NaCaLuH6 (P-6), +0.8% biaxial strain in the (11-20) plane by HSE06 → strain normal to the (11-20) plane -0.417 %
MgGeF6 (P-31c) by PET-MAD-S 1.6 (machine-learned potential) → volume 11.3 Å³/atom
Zn2VSe4 (I-4), +1.2% biaxial strain in the (001) plane by PBEsol → density of states within about 0.2 eV of the Fermi level 0.390 states/eV per atom, spin polarisation near the Fermi level 99.56 %, largest spin moment on one atom 1.068 μB, energy relative to the unstrained cell 0.829 meV/atom, mean in-plane stress, positive in tension 0.559 GPa
cubic CaSiO3 perovskite (Pm-3m) by WC → volume 9.2 Å³/atom; vs observed: CaSiO3 (P-1): volume = 13.23 Å³/atom (diffraction)